r2SCAN+D4 gives Ta<sub>2</sub>NbTe<sub>6</sub> (C2/m) a bulk modulus of 37 GPa. r²SCAN gives Ba<sub>5</sub>Ir<sub>4</sub>VO<sub>18</sub> (P1) a bulk modulus of 48 GPa. r2SCAN+rVV10 gives Na<sub>15</sub>Ba<sub>12</sub>HfAs<sub>16</sub> (P1) a bulk modulus of 33 GPa. r2SCAN+rVV10 gives rhombohedral GeSb<sub>2</sub>Te<sub>4</sub> a bulk modulus of 34 GPa. LDA predicts that Hf<sub>2</sub>Ni (I4/mcm) has a bulk modulus of 153 GPa. r²SCAN predicts that MnIn<sub>8</sub>V<sub>7</sub>O<sub>32</sub> (Fmm2) has a bulk modulus of 87 GPa. r2SCAN+rVV10 gives Hg<sub>3</sub>Se<sub>2</sub>S (Imm2) a bulk modulus of 56 GPa. r2SCAN+rVV10 predicts that Y3HgSe2 (P-3m1) has a bulk modulus of 77 GPa. r²SCAN predicts that Sr<sub>7</sub>CuRu<sub>8</sub>F<sub>48</sub> (P1) has a bulk modulus of 36 GPa. r²SCAN predicts that 1T-MnSe<sub>2</sub> (P-3m1) has a bulk modulus of 23 GPa. Measurements on MnSe2 (Pa-3) find a bulk modulus of 56.1 GPa (powder, synchrotron X-ray diffraction in a diamond-anvil cell). r²SCAN gives Ba<sub>3</sub>Ag<sub>3</sub>Cd<sub>2</sub> (Cmcm) a bulk modulus of 28 GPa. r²SCAN gives HfMnPt6 (P4/mmm) a bulk modulus of 236 GPa.